Calculated properties

(001) hafnium phosphide surface (Fm-3m, cubic), 7.9 Å thick film; DFT (PBE); calculated band-gap energy: 0.00 eV
(010) ordered Hg0.4Zn0.6S0.8Se0.2 surface (Imm2, orthorhombic), 4.0 Å thick film; hybrid DFT (HSE06); calculated band-gap energy: 2.44 eV
hafnium monosilicide, (001)-oriented film, approximately 8 Å thick, with Pt on the outermost Hf sites; DFT (PBE); calculated band-gap energy: 0.00 eV
Ga2FeMnF10 (C2/m, monoclinic); hybrid DFT (HSE06); calculated band-gap energy: 3.36 eV
orthorhombic ZnSiN2 (Pna21), (100) surface, 13.1 Å film; HSE06@PBE; calculated band-gap energy: 3.54 eV
Bi4Sb4Se6Te5S (Pm); r²SCAN+D3(BJ); calculated band-gap energy: 0.41 eV
disilicon dinitride oxide (Cmc21, orthorhombic); HSE03; calculated band-gap energy: 6.16 eV
(0001) Si3As3N surface (P63/m, hexagonal), 9.6 Å thick film; HSE06@PBE; calculated band-gap energy: 1.69 eV
diamond (carbon), (110)-oriented surface, H-capped slab of thickness 8.8 Å; HSE06@PBE; calculated band-gap energy: 2.84 eV; vs experiment: bulk C (diamond, Fd-3m): band gap = 5.5 eV (300 K)
SnCs2ClI5 (I4mm, tetragonal); r²SCANh; calculated band-gap energy: 1.02 eV
2H-tungsten ditelluride (P63/mmc, hexagonal), 2D sheet, 3-layer; HSE06@PBE; calculated band-gap energy: 1.32 eV; vs experiment: WTe2 (6-layer polytype, Pmn21): band gap = 0.03 eV (film, doped, 2 layers, 10 K, ARPES)
HfZrO4 (I-4m2); DFT (PBEsol); calculated band-gap energy: 4.08 eV
molybdenum sulfide selenide (Pm, monoclinic); PBE+D3(BJ); calculated band-gap energy: 0.77 eV; vs experiment: MoSeS (P3m1): optical gap = 1.78 eV (film, 1 layer, 0 K, photoluminescence of the neutral exciton)
TiZr2Pb3O9 (P3m1, trigonal); DFT-LDA; calculated band-gap energy: 2.79 eV
ordered Sb2Se0.5Te2.5 (P-1, triclinic); hybrid DFT (HSE06) (remark: doubtful: the step to a band edge, which was taken from another method's bands, may not hold here); calculated band-gap energy: 0.00 eV
Li2BaCaH6 (Fm-3m); DFT (r2SCAN); calculated band-gap energy: 2.44 eV
AlGa2NAs2 (Imm2, orthorhombic); PBE+D3(BJ); calculated band-gap energy: 0.00 eV
(0001) yttrium oxide surface (R-3c, rhombohedral), 7.5 Å thick film; DFT (PBEsol); calculated band-gap energy: 2.87 eV; vs experiment: bulk Y2O3 (Ia-3): band gap = 5.6 eV (approximate)
Mn2SbPSe6 (R3, rhombohedral), 2D sheet, 2-layer; DFT (PBEsol); calculated band-gap energy: 0.00 eV
(0001) beta-silicon nitride surface, 5.9 Å thick film; WC; calculated band-gap energy: 2.27 eV; vs experiment: bulk Si3N4 (amorphous): band gap = 5.0 eV (298 K)
CdI2-type platinum dioxide, 2D sheet, 4-layer; WC; calculated band-gap energy: 1.41 eV; vs experiment: PtO2 (P-3m1): band gap = 1.8 eV (nanostructure, quoted from Jin et al.)
(10-10) InSc2N3 surface (P-3m1, trigonal), 11.1 Å thick film; DFT (r2SCAN); calculated band-gap energy: 0.47 eV
(110) zircon-type hafnium silicate surface, 7.0 Å thick film; HSE06@PBE; calculated band-gap energy: 5.93 eV; vs experiment: bulk HfSiO4 (amorphous): band gap = 6.0 eV
W3Fe (Fm-3m, cubic); SCAN; calculated band-gap energy: 0.00 eV